| Compound | Symmetry | System | Functional | Remark | Result | experiment |
|---|---|---|---|---|---|---|
| rhombohedral Ru2RhNiAl4 | R-3m, rhombohedral | uniaxial strain ∥ [0001]: -3%, transverse dimensions constant | PBEsol | - | DOS within ~0.2 eV of E_F 0.186 states/eV per atom | - |
| monoclinic NaBiTi2O6 | C2/m, monoclinic | - | PBE | - | volumetric mass density 4.463 g cm⁻³; average nearest-neighbor distance ⟨d_NN⟩ 1.953 Å; a-axis length 10.91 Å; b-axis lattice constant 5.461 Å; lattice parameter c 5.698 Å; conventional unit cell angle β 111.8 deg | Na0.5Bi0.5TiO3 (alloy, rhombohedral perovskite, R3c): density = 6.01 g/cm³ (ceramic, X-ray density, powder XRD Rietveld) |
| hexagonal PdNi | P-6m2, hexagonal | +2.25% (10-10) biaxial strain | SCAN | doubtful: the cells may be in different spin or electronic states, so their differences needn't come from the stated change | net spin moment 0.59 μB per atom | - |
| CuF2 | - | 2D sheet, -1.2% equibiaxial in-plane strain | PBE | - | CBM depth below vacuum 6.86 eV | - |
| rhombohedral Ti2PtNiSn2 | R3m, rhombohedral | - | PBEsol | - | volumetric mass density 8.937 g cm⁻³; average nearest-neighbor distance ⟨d_NN⟩ 2.558 Å; a-axis length 4.254 Å; lattice parameter c 20.88 Å; average Ti-site bond length (first coordination sphere) 2.755 Å | - |
| hexagonal HfMn6Sn6 | P6/mmm, hexagonal | (0001)-plane biaxial strain: +1.5%, cell clamped out of plane | PBE | - | DOS within ~0.4 eV of E_F 0.587 states/eV per atom; near-E_F spin polarization -4.75 %; largest on-site spin moment 2.403 Bohr magnetons; E(ε) − E(0) 6.511 meV atom⁻¹; mean in-plane stress (negative in compression) 4.041 GPa | unstrained HfMn6Sn6 (P6/mmm): ordered moment = 2.18 μB (powder, for Mn, 2 K, neutron diffraction) |
| trigonal CuGaS2 | P3m1, trigonal | - | optB86b-vdW | doubtful: the average over energy may be far from the value at the Fermi level itself, and can even change the other way | DOS within ~0.2 eV of E_F 0.132 states/eV per atom | - |
| tetragonal CoAgAl2 | P4/mmm, tetragonal | +1% uniaxial strain parallel to [001] | LDA | - | DOS within ~0.2 eV of E_F 0.478 states/eV per atom; Fermi-surface average of v_F 4.524 10⁵ m/s; near-E_F spin polarization -1.13 %; largest on-site spin moment 0.311 Bohr magnetons | - |